Relaxed structures from a DFT study of Li on Al's site in LaAlO3 (R-3c)

They can include metastable forms and reference structures, such as a clean host or a free molecule. Learned potentials proposed many of the starting structures, and made any amorphous part.

A periodic cell (15 Al, 16 La, 1 Li and 48 O atoms, charge -1, net moment 1 μB), relaxed in DD-RSH-CAM with forces of up to 0.15 eV/Å left:
80
Lattice="-5.3688 3.0997 8.7405 -5.3688 -3.0997 -8.7405 0 -6.1993 8.7405" pbc="T T T"
La -5.33 -3.088 -5.512
O -5.198 -4.606 -3.329
O -6.815 -2.465 -3.275
O -4.112 -2.137 -3.251
Al -5.381 -3.101 -2.187
La -5.363 -6.291 -1.05
O -6.612 -4.077 -1.115
O -3.926 -3.716 -1.112
O -5.587 -1.579 -1.065
La -8.117 -1.492 -1.054
La -2.659 -1.533 -1.127
Al -8.053 -4.63 -0.011
Al -2.677 -4.639 0.004
Al -5.373 -0.006 -0.001
O -2.448 -3.038 1.02
O -5.156 -7.597 1.106
O -6.813 -5.53 1.108
O -4.095 -5.166 1.147
O -7.865 -3.082 1.061
La -5.397 -3.105 1.065
O -4.163 -0.964 1.122
O -6.811 -0.58 1.098
O -9.453 -0.968 1.198
O -1.545 -0.529 1.298
Al -5.357 -6.167 2.206
Al -8.044 -1.556 2.205
Al -2.745 -1.648 2.211
O -6.593 -2.17 3.249
O -1.239 -2.221 3.248
O -2.796 -0.034 3.215
O -6.611 -7.144 3.27
O -3.918 -6.818 3.293
La -8.066 -4.662 3.288
O -5.572 -4.67 3.323
La -2.639 -4.682 3.288
O -9.269 -2.531 3.309
O -3.921 -2.539 3.282
O -8.216 -0.019 3.329
La -5.392 0.03 3.256
Al -8.03 -7.721 4.358
Al -5.369 -3.103 4.372
Al 0.001 -3.102 4.374
Al -8.04 1.55 4.37
O -7.862 -6.16 5.398
O -2.492 -6.185 5.43
O -5.159 -1.534 5.422
O -4.106 0.926 5.419
La -5.376 -6.211 5.47
O -9.503 -3.994 5.5
O -4.137 -4.034 5.487
O -6.815 -3.669 5.478
O -1.451 -3.682 5.458
La -8.084 -1.548 5.479
La -2.657 -1.545 5.497
O -6.807 0.617 5.463
Al -8.038 -4.635 6.547
Al -2.704 -4.642 6.547
Al -5.38 -0.03 6.546
O -9.216 -5.576 7.57
O -3.95 -5.621 7.636
O -6.585 -5.272 7.611
O -1.337 -5.232 7.602
O -6.625 -1.007 7.609
O -3.921 -0.621 7.627
O -5.595 1.442 7.65
O -8.241 -3.115 7.703
La -5.388 -3.104 7.661
O -2.9 -3.091 7.663
Li -10.677 -6.138 8.721
La -8.134 -4.673 9.796
O -5.165 -4.629 9.802
La -2.671 -4.578 9.772
O -4.114 -2.141 9.844
La -5.319 0.04 9.814
O -6.807 -2.463 9.866
Al -5.369 -3.105 10.935
O -6.613 -4.058 12.006
O -3.911 -3.757 11.974
O -5.526 -1.594 12.069
La -5.367 -3.092 14.329

A periodic cell (15 Al, 16 La, 1 Li and 48 O atoms, charge -2), relaxed in DD-RSH-CAM:
80
Lattice="-5.3688 3.0997 8.7405 -5.3688 -3.0997 -8.7405 0 -6.1993 8.7405" pbc="T T T"
La -5.367 -3.104 -5.578
Al -5.367 -6.197 -4.369
O -5.193 -4.607 -3.325
O -4.115 -2.132 -3.252
O -6.813 -2.449 -3.24
Al -5.369 -3.094 -2.182
O -6.599 -4.09 -1.106
O -3.916 -3.71 -1.113
La -8.122 -1.495 -1.056
La -2.596 -1.51 -1.056
La -5.377 -6.291 -1.049
O -5.587 -1.576 -1.049
Li -5.366 -9.294 0.001
Al -8.052 -4.647 0.002
Al -2.683 -4.646 0.002
O -2.484 -3.081 1.048
O -5.169 -7.62 1.117
O -6.827 -5.561 1.118
O -4.117 -5.189 1.131
O -7.834 -3.086 1.067
La -5.369 -3.093 1.066
O -4.155 -0.929 1.13
O -6.795 -0.565 1.111
O -9.413 -0.966 1.174
O -1.522 -0.622 1.177
Al -5.37 -6.172 2.205
Al -8.03 -1.556 2.203
Al -2.701 -1.564 2.203
O -6.623 -7.178 3.265
O -3.927 -6.804 3.291
La -8.081 -4.67 3.265
O -5.591 -4.675 3.325
La -2.643 -4.663 3.269
O -9.275 -2.527 3.295
O -3.921 -2.546 3.259
O -6.592 -2.159 3.26
O -1.231 -2.2 3.253
O -8.243 -0.015 3.321
La -5.368 0.035 3.271
O -2.893 -0.048 3.36
Al -8.052 -7.746 4.372
Al -2.683 -7.746 4.372
Al -5.367 -3.097 4.371
O -2.491 -6.178 5.421
O -7.842 -6.145 5.384
O -1.46 -3.666 5.448
O -5.144 -1.519 5.419
La -5.366 -6.23 5.472
O -9.504 -3.993 5.49
O -4.143 -4.035 5.484
O -6.814 -3.646 5.484
La -8.092 -1.53 5.474
La -2.655 -1.524 5.477
O -6.807 0.61 5.451
O -4.112 0.983 5.478
Al -8.033 -4.629 6.54
Al -2.705 -4.637 6.54
Al -5.366 -0.022 6.538
O -9.213 -5.571 7.566
O -3.94 -5.628 7.632
O -6.581 -5.264 7.615
O -1.321 -5.226 7.569
O -6.618 -1.005 7.612
O -3.908 -0.633 7.625
O -5.566 1.426 7.626
O -8.252 -3.113 7.695
La -5.365 -3.101 7.677
O -2.901 -3.107 7.675
Al -5.367 -6.197 8.742
La -8.14 -4.683 9.8
La -2.613 -4.698 9.798
O -5.15 -4.618 9.792
O -4.137 -2.103 9.848
La -5.359 0.098 9.794
O -6.82 -2.484 9.855
Al -5.366 -3.099 10.925
O -6.62 -4.063 11.994
O -3.923 -3.746 11.984
O -5.543 -1.587 12.069
La -5.369 -3.089 14.323

A periodic cell (15 Al, 16 La, 1 Li and 48 O atoms, charge -1, net moment 1 μB), relaxed in DD-RSH-CAM with forces of up to 0.11 eV/Å left:
80
Lattice="-5.3688 3.0997 8.7405 -5.3688 -3.0997 -8.7405 0 -6.1993 8.7405" pbc="T T T"
La -5.364 -3.112 -5.578
Al -8.046 -1.558 -4.367
Al -2.685 -1.55 -4.372
O -5.204 -4.627 -3.311
O -4.112 -2.154 -3.254
O -6.805 -2.449 -3.246
Al -5.375 -3.097 -2.19
O -6.621 -4.08 -1.114
O -3.935 -3.748 -1.109
O -5.556 -1.581 -1.053
La -2.629 -1.587 -1.073
La -8.105 -1.498 -1.053
La -5.296 -6.177 -1.025
Li -10.651 -0.021 0.027
Al -5.356 0.001 0.002
O -2.49 -3.065 1.046
O -5.193 -7.605 1.07
O -6.83 -5.542 1.123
O -4.11 -5.185 1.135
O -7.85 -3.078 1.062
La -5.387 -3.077 1.087
O -4.169 -0.923 1.147
O -6.8 -0.572 1.098
O -9.423 -0.96 1.181
O -1.537 -0.589 1.15
Al -5.376 -6.179 2.194
Al -8.039 -1.555 2.198
Al -2.713 -1.556 2.199
O -6.624 -7.183 3.26
O -3.936 -6.836 3.267
La -8.066 -4.654 3.266
O -5.576 -4.69 3.331
La -2.665 -4.676 3.251
O -9.288 -2.525 3.288
O -3.936 -2.545 3.259
O -6.607 -2.178 3.254
O -1.268 -2.233 3.309
O -8.232 -0.026 3.323
La -5.382 0.025 3.268
O -2.887 -0.051 3.358
Al -10.704 -3.106 4.381
Al -5.372 -3.1 4.371
O -7.847 -6.156 5.374
O -2.524 -6.175 5.415
O -5.16 -1.519 5.422
O -6.806 0.615 5.447
La -5.378 -6.247 5.457
O -9.477 -3.989 5.491
O -4.147 -4.023 5.481
O -6.807 -3.657 5.479
La -8.079 -1.537 5.453
La -2.676 -1.507 5.488
O -4.099 0.961 5.477
O -1.411 -3.741 5.581
Al -8.02 -4.64 6.538
Al -2.799 -4.638 6.532
Al -5.372 -0.008 6.54
O -1.233 -5.131 7.422
O -9.177 -5.58 7.577
O -6.536 -5.276 7.585
O -6.634 -0.975 7.618
O -3.93 -0.63 7.636
O -5.587 1.46 7.61
O -3.872 -5.644 7.668
O -8.211 -3.116 7.71
La -5.393 -3.077 7.682
O -2.933 -3.122 7.696
Al -2.698 -1.547 8.748
Al -8.039 -1.542 8.756
La -8.138 -4.699 9.802
O -5.166 -4.608 9.787
La -5.353 0.097 9.794
La -2.663 -4.656 9.869
O -6.819 -2.463 9.87
O -4.141 -2.101 9.869
Al -5.379 -3.092 10.929
O -6.621 -4.055 12.001
O -3.926 -3.758 11.98
O -5.552 -1.596 12.103
La -5.333 -3.115 14.252

A periodic cell (15 Al, 16 La, 1 Li and 48 O atoms, charge +2, net moment 2 μB), relaxed in DD-RSH-CAM with forces of up to 0.11 eV/Å left:
80
Lattice="-5.3688 3.0997 8.7405 -5.3688 -3.0997 -8.7405 0 -6.1993 8.7405" pbc="T T T"
La -5.367 -3.128 -5.346
Al -8.035 -1.551 -4.373
O -4.077 -2.337 -3.377
O -5.352 -4.709 -3.178
O -6.782 -2.43 -3.241
Al -5.338 -3.106 -2.169
La -7.972 -1.563 -1.154
La -2.696 -1.557 -1.18
O -5.311 -1.488 -1.181
La -5.358 -6.22 -1.135
O -3.92 -3.76 -1.105
O -6.608 -3.822 -0.967
Al -8.034 -4.623 -0.003
Al -5.318 -0.012 -0.011
O -4.097 -5.538 0.915
O -6.834 -0.796 0.95
O -1.389 -0.927 0.953
La -5.302 -3.121 1.056
O -8.184 -3.018 1.135
O -4.018 -0.909 1.102
O -6.786 -5.391 1.171
O -2.738 -3.249 1.259
O -5.587 -7.731 1.456
Al -5.304 -6.084 2.217
Al -7.894 -1.621 2.29
Al -2.686 -1.623 2.261
O -8.195 0.047 3.009
O -5.286 -4.542 3.176
O -2.675 0.059 3.207
O -3.893 -6.803 3.28
La -8.035 -4.678 3.287
La -2.662 -4.657 3.313
O -6.537 -2.191 3.264
O -1.228 -2.229 3.261
La -5.293 0.017 3.278
O -6.576 -6.962 3.358
O -9.256 -2.322 3.394
O -3.902 -2.293 3.463
Al -8.036 1.531 4.335
Al -10.712 -3.092 4.368
Al -5.328 -3.112 4.383
O -6.78 -3.917 5.298
O -1.421 -3.865 5.317
O -6.805 0.531 5.379
O -4.122 0.777 5.396
O -8.002 -6.26 5.516
La -5.311 -6.191 5.482
O -9.477 -3.984 5.524
O -4.084 -4.028 5.505
La -8.041 -1.6 5.498
La -2.649 -1.593 5.503
O -2.61 -6.302 5.555
O -5.348 -1.685 5.597
Al -5.372 -0.125 6.522
Al -2.641 -4.651 6.557
Al -7.988 -4.649 6.57
O -5.179 1.566 7.268
O -7.928 -2.986 7.519
O -6.509 -5.307 7.58
O -1.233 -5.226 7.553
La -5.305 -3.14 7.642
O -2.643 -3.023 7.574
O -3.931 -0.709 7.615
O -3.884 -5.427 7.765
O -6.621 -0.662 7.794
O -9.114 -5.35 7.86
Li -10.665 -6.051 8.461
Al -8.036 -1.558 8.736
O -4.066 -2.374 9.74
La -7.946 -4.599 9.807
La -2.666 -4.633 9.786
O -5.33 -4.751 9.927
O -6.741 -2.445 9.855
La -5.389 -0.215 9.883
O -5.326 2.126 9.878
Al -5.325 -3.15 10.937
O -3.906 -3.785 11.998
O -5.327 -1.532 11.966
O -6.587 -3.919 12.112
La -5.378 -3.018 14.154

A periodic cell (15 Al, 16 La, 1 Li and 48 O atoms, charge +1, net moment 1 μB), relaxed in DD-RSH-CAM:
80
Lattice="-5.3688 3.0997 8.7405 -5.3688 -3.0997 -8.7405 0 -6.1993 8.7405" pbc="T T T"
La -5.294 -3.073 -5.549
O -5.244 -4.643 -3.292
O -6.814 -2.464 -3.305
O -4.11 -2.208 -3.295
Al -5.404 -3.113 -2.224
La -5.405 -6.181 -1.081
O -6.687 -3.972 -1.116
O -3.985 -3.77 -1.11
La -2.867 -1.569 -1.144
O -5.517 -1.54 -1.126
La -7.98 -1.594 -1.018
Li -5.281 -9.118 0.022
O -1.408 -0.761 0.917
O -6.787 -5.567 1.046
O -4.089 -5.26 1.117
O -7.872 -3.135 1.118
La -5.362 -3.136 1.102
O -2.526 -3.148 1.092
O -4.1 -0.957 1.076
O -6.726 -0.641 1.112
O -5.184 -7.672 1.165
O -9.331 -0.884 1.18
Al -5.351 -6.176 2.188
Al -8.006 -1.56 2.212
Al -2.713 -1.642 2.165
O -2.756 0.01 3.139
La -8.045 -4.658 3.249
O -1.226 -2.161 3.221
La -5.343 -0.001 3.21
O -6.644 -7.028 3.35
O -3.927 -6.843 3.301
La -2.681 -4.671 3.253
O -5.532 -4.643 3.255
O -9.291 -2.473 3.304
O -3.919 -2.478 3.278
O -6.596 -2.198 3.268
O -8.113 -0.019 3.38
Al -2.695 1.513 4.347
Al -10.73 -3.087 4.365
Al -5.36 -3.12 4.354
Al -8.028 1.556 4.395
La -5.342 -6.203 5.439
O -4.129 -4.054 5.433
O -1.46 -3.708 5.371
O -5.165 -1.601 5.418
La -2.634 -1.567 5.409
O -7.951 -6.2 5.534
O -2.551 -6.197 5.458
O -9.477 -3.972 5.465
O -6.797 -3.736 5.454
La -8.103 -1.561 5.453
O -4.138 0.898 5.491
O -6.737 0.731 5.621
Al -5.37 -0.184 6.447
Al -8.016 -4.584 6.538
Al -2.698 -4.615 6.517
O -9.233 -5.752 7.357
O -1.3 -5.101 7.581
O -2.92 -2.992 7.568
O -6.651 -0.994 7.574
O -3.96 -5.525 7.658
O -6.625 -5.268 7.665
O -8.272 -3.169 7.7
La -5.372 -3.139 7.675
O -4.064 -0.485 7.72
O -6.134 1.691 8.535
Al -5.363 -6.184 8.746
Al -8.047 -1.572 8.742
Al -2.701 -1.537 8.734
La -2.616 -4.638 9.729
O -6.764 -2.493 9.827
O -4.074 -2.223 9.836
La -8.074 -4.679 9.876
O -5.163 -4.672 9.858
La -5.316 -0.046 9.921
Al -5.344 -3.131 10.925
O -6.621 -4.033 12.022
O -5.504 -1.577 12.032
O -3.944 -3.745 12.053
La -5.418 -3.049 14.158

A periodic cell (16 Al, 16 La and 48 O atoms), relaxed in HSE06:
80
Lattice="-5.3688 3.0997 8.7405 -5.3688 -3.0997 -8.7405 0 -6.1993 8.7405" pbc="T T T"
La -5.364 -3.097 -5.465
Al -5.366 -6.2 -4.366
Al -8.052 -1.55 -4.367
Al -2.682 -1.55 -4.367
O -4.141 -2.346 -3.43
O -5.368 -4.739 -3.15
O -6.824 -2.479 -3.244
Al -5.367 -3.099 -2.182
O -5.367 -1.459 -1.215
La -5.365 -6.191 -1.092
O -3.91 -3.719 -1.121
La -8.051 -1.543 -1.094
La -2.68 -1.548 -1.093
O -6.595 -3.852 -0.936
Al -8.051 -4.65 0.003
Al -2.683 -4.65 0.003
Al -10.734 -0.001 0.005
Al -5.366 0 0.003
O -4.139 -5.442 0.946
O -6.827 -0.795 0.939
O -1.459 -0.791 0.942
O -6.824 -5.588 1.121
La -5.371 -3.104 1.1
O -9.51 -0.941 1.126
O -4.143 -0.932 1.13
O -5.358 -7.841 1.224
O -8.044 -3.194 1.226
O -2.678 -3.187 1.218
Al -5.367 -6.199 2.188
Al -8.049 -1.55 2.189
Al -2.682 -1.55 2.189
O -5.376 -4.558 3.154
O -1.221 -2.168 3.247
O -8.058 0.094 3.151
O -2.686 0.088 3.158
O -3.91 -6.811 3.256
La -8.049 -4.646 3.278
La -2.68 -4.644 3.277
O -6.59 -2.161 3.253
La -5.366 0.007 3.28
O -6.594 -6.956 3.432
O -9.276 -2.304 3.437
O -3.907 -2.309 3.435
Al -5.366 -3.101 4.375
O -6.827 -3.891 5.313
O -1.458 -3.895 5.31
O -4.139 0.757 5.316
La -5.369 -6.207 5.468
O -9.511 -4.031 5.5
O -4.14 -4.04 5.497
La -8.052 -1.555 5.47
La -2.683 -1.552 5.468
O -6.824 0.613 5.492
O -8.046 -6.287 5.588
O -2.675 -6.292 5.596
O -5.357 -1.642 5.594
Al -8.051 -4.65 6.559
Al -2.679 -4.651 6.561
Al -5.367 0 6.559
O -8.055 -3.013 7.529
O -2.69 -3.006 7.52
O -5.375 1.642 7.523
O -6.59 -5.267 7.618
O -1.219 -5.261 7.625
La -5.364 -3.095 7.649
O -3.91 -0.612 7.626
O -9.274 -5.408 7.807
O -3.906 -5.404 7.807
O -6.594 -0.757 7.803
O -4.14 -2.345 9.682
La -8.054 -4.651 9.84
La -2.683 -4.655 9.84
La -5.368 -0.006 9.837
O -6.824 -2.478 9.868
O -5.368 -4.739 9.961
Al -5.367 -3.099 10.929
O -5.365 -1.458 11.894
O -3.909 -3.719 11.989
O -6.594 -3.852 12.176
La -5.368 -3.101 14.21

A periodic cell (15 Al, 16 La, 1 Li and 48 O atoms, charge -1, net moment 1 μB), relaxed in HSE06 with forces of up to 0.11 eV/Å left:
80
Lattice="-5.3688 3.0997 8.7405 -5.3688 -3.0997 -8.7405 0 -6.1993 8.7405" pbc="T T T"
La -5.374 -3.095 -5.584
Al -5.366 -6.19 -4.371
O -5.153 -4.645 -3.279
O -6.762 -2.483 -3.323
O -4.078 -2.147 -3.23
Al -5.366 -3.1 -2.192
La -5.394 -6.278 -1.057
O -6.635 -4.046 -1.129
O -3.938 -3.687 -1.064
La -8.077 -1.483 -1.068
O -5.593 -1.545 -1.09
La -2.72 -1.495 -1.035
Li -5.386 -9.234 0.009
O -6.796 -5.589 1.049
O -5.148 -7.662 1.149
O -4.096 -5.224 1.138
O -7.808 -3.123 1.115
La -5.374 -3.12 1.076
O -2.462 -3.119 1.091
O -9.421 -1.006 1.104
O -4.141 -0.958 1.079
O -1.494 -0.667 1.136
O -6.787 -0.593 1.127
Al -5.374 -6.178 2.194
Al -8.031 -1.572 2.199
Al -2.699 -1.566 2.192
O -6.657 -7.143 3.235
O -3.944 -2.513 3.244
La -5.358 0.031 3.245
O -3.96 -6.792 3.332
La -8.073 -4.671 3.264
La -2.674 -4.652 3.27
O -5.606 -4.649 3.278
O -9.305 -2.503 3.269
O -1.257 -2.153 3.305
O -6.616 -2.143 3.31
O -8.226 -0.006 3.342
O -2.907 -0.006 3.285
Al -2.702 -7.713 4.377
Al -5.367 -3.1 4.367
O -7.809 -6.184 5.425
O -4.113 -4.056 5.42
O -9.462 -4.022 5.417
O -5.124 -1.551 5.446
La -5.366 -6.219 5.46
O -2.478 -6.189 5.457
O -6.785 -3.68 5.501
O -1.424 -3.693 5.458
La -8.094 -1.567 5.485
La -2.633 -1.535 5.455
O -6.749 0.656 5.512
O -4.072 0.933 5.497
Al -8.042 -4.643 6.537
Al -2.708 -4.624 6.536
Al -5.316 -0.091 6.539
O -9.263 -5.583 7.54
O -5.686 1.49 7.46
O -3.986 -5.581 7.619
O -1.358 -5.177 7.633
O -2.942 -3.047 7.611
O -6.621 -1 7.606
O -6.632 -5.253 7.678
O -8.286 -3.099 7.654
La -5.376 -3.126 7.681
O -3.955 -0.553 7.713
Al -5.383 -6.19 8.75
Al -8.051 -1.556 8.741
Al -2.689 -1.539 8.738
La -8.138 -4.682 9.791
O -5.13 -4.656 9.846
La -2.604 -4.697 9.789
O -6.8 -2.526 9.809
O -4.114 -2.141 9.861
La -5.365 0.04 9.859
Al -5.373 -3.108 10.929
O -6.643 -4.048 12.005
O -5.581 -1.537 12.001
O -3.971 -3.704 12.065
Al -2.682 -4.649 13.106
La -5.36 -3.066 14.267

A periodic cell (16 Al, 16 La and 48 O atoms), relaxed in DD-RSH-CAM:
80
Lattice="-5.3688 3.0997 8.7405 -5.3688 -3.0997 -8.7405 0 -6.1993 8.7405" pbc="T T T"
La -5.363 -3.096 -5.466
Al -8.052 -1.55 -4.368
O -4.141 -2.334 -3.423
O -5.361 -4.73 -3.163
O -6.824 -2.475 -3.242
Al -5.367 -3.099 -2.183
O -5.375 -1.468 -1.204
La -5.365 -6.191 -1.093
O -3.91 -3.723 -1.124
La -8.05 -1.542 -1.094
La -2.68 -1.547 -1.096
O -6.595 -3.864 -0.946
Al -8.051 -4.65 0.002
Al -10.734 -0.002 0.005
Al -5.366 0 0.002
O -6.826 -0.783 0.947
O -1.458 -0.782 0.949
O -4.139 -5.431 0.953
O -6.823 -5.583 1.123
La -5.371 -3.105 1.099
O -9.509 -0.935 1.128
O -4.142 -0.928 1.13
O -5.353 -7.833 1.212
O -8.038 -3.185 1.212
O -2.672 -3.179 1.206
Al -5.367 -6.2 2.187
Al -8.049 -1.551 2.189
Al -2.682 -1.55 2.188
O -5.38 -4.566 3.165
O -6.591 -2.168 3.249
O -1.222 -2.173 3.243
O -8.065 0.085 3.162
O -2.692 0.08 3.168
O -3.911 -6.817 3.251
La -8.048 -4.645 3.276
La -2.679 -4.644 3.276
La -5.365 0.007 3.279
O -6.594 -6.968 3.423
O -9.278 -2.316 3.426
O -3.907 -2.321 3.426
Al -10.735 -3.1 4.373
Al -5.365 -3.101 4.375
Al -8.051 1.55 4.373
O -6.826 -3.88 5.32
O -1.458 -3.883 5.318
O -4.139 0.768 5.323
La -5.369 -6.207 5.468
O -9.51 -4.026 5.501
O -4.138 -4.034 5.499
La -8.053 -1.555 5.469
La -2.684 -1.553 5.467
O -6.823 0.619 5.494
O -8.04 -6.28 5.576
O -2.669 -6.283 5.583
O -5.352 -1.634 5.582
Al -8.051 -4.651 6.558
Al -2.679 -4.651 6.56
Al -5.367 0 6.558
O -8.061 -3.021 7.538
O -2.696 -3.015 7.531
O -5.381 1.634 7.534
O -6.592 -5.272 7.615
O -1.22 -5.267 7.621
La -5.365 -3.095 7.648
O -3.911 -0.618 7.621
O -9.275 -5.419 7.798
O -3.907 -5.415 7.797
O -6.594 -0.768 7.794
Al -8.052 -1.55 8.742
O -4.14 -2.333 9.689
La -8.055 -4.652 9.84
La -2.684 -4.656 9.839
La -5.367 -0.007 9.836
O -5.361 -4.731 9.948
O -6.824 -2.474 9.869
Al -5.367 -3.1 10.928
O -5.372 -1.467 11.905
O -3.91 -3.724 11.985
O -6.594 -3.865 12.166
La -5.368 -3.102 14.209

A periodic cell (15 Al, 16 La, 1 Li and 48 O atoms, charge -1, net moment 1 μB), relaxed in DD-RSH-CAM with forces of up to 0.10 eV/Å left:
80
Lattice="-5.3688 3.0997 8.7405 -5.3688 -3.0997 -8.7405 0 -6.1993 8.7405" pbc="T T T"
La -5.373 -3.089 -5.588
Al -5.364 -6.187 -4.369
O -5.162 -4.649 -3.271
O -6.753 -2.479 -3.326
O -4.071 -2.159 -3.23
Al -5.366 -3.102 -2.194
La -5.394 -6.273 -1.057
O -6.64 -4.03 -1.127
O -3.943 -3.694 -1.063
La -8.064 -1.481 -1.069
O -5.575 -1.541 -1.095
La -2.742 -1.497 -1.036
Li -5.389 -9.21 0.021
O -6.791 -5.591 1.04
O -4.093 -5.235 1.134
O -7.808 -3.136 1.13
La -5.372 -3.126 1.081
O -2.475 -3.124 1.096
O -9.418 -1.029 1.095
O -4.144 -0.956 1.079
O -1.502 -0.676 1.133
O -6.788 -0.605 1.118
O -5.149 -7.662 1.163
Al -5.372 -6.179 2.194
Al -8.035 -1.572 2.197
Al -2.699 -1.563 2.19
O -6.66 -7.131 3.239
O -3.944 -2.503 3.249
La -5.362 0.032 3.249
O -3.962 -6.786 3.342
La -8.066 -4.673 3.269
La -2.676 -4.652 3.271
O -5.597 -4.644 3.27
O -9.306 -2.494 3.277
O -1.257 -2.156 3.305
O -6.617 -2.142 3.311
O -8.229 0.003 3.326
O -2.902 -0.003 3.283
Al -8.049 -7.749 4.366
Al -2.698 -7.716 4.38
Al -5.366 -3.099 4.367
O -7.815 -6.188 5.429
O -4.114 -4.059 5.417
O -9.462 -4.019 5.416
O -1.422 -3.701 5.449
La -5.369 -6.223 5.456
O -2.489 -6.191 5.463
O -6.782 -3.692 5.495
La -8.086 -1.562 5.481
O -5.125 -1.561 5.454
La -2.63 -1.533 5.453
O -6.739 0.663 5.527
O -4.063 0.921 5.494
Al -8.043 -4.644 6.537
Al -2.708 -4.621 6.534
Al -5.316 -0.103 6.528
O -5.694 1.491 7.431
O -9.259 -5.575 7.536
O -3.99 -5.57 7.626
O -1.366 -5.165 7.631
O -2.941 -3.034 7.6
O -6.618 -0.993 7.615
O -6.631 -5.255 7.677
O -8.277 -3.097 7.65
La -5.379 -3.121 7.681
O -3.963 -0.541 7.721
Al -8.049 -1.558 8.742
Al -2.69 -1.537 8.737
Al -5.385 -6.188 8.751
La -8.136 -4.682 9.795
La -2.602 -4.699 9.79
O -6.799 -2.524 9.814
O -5.143 -4.66 9.852
O -4.108 -2.155 9.859
La -5.37 0.022 9.87
Al -5.373 -3.111 10.928
O -6.644 -4.035 12.015
O -5.569 -1.534 11.996
O -3.975 -3.706 12.066
La -5.361 -3.064 14.25
